Calculated properties

With rVV10, we obtain for 1T-molybdenum ditelluride (#164) a formation energy of 0.0 eV/atom. In experiments on MoTe2 (P21/m), the formation enthalpy is -84 kJ/mol (powder, 298.15 K, quoted from O'Hare and Hope).
Calculations on RbScSe2 (#166) with DFT-r2SCAN yield a formation energy of -1.9 eV/atom.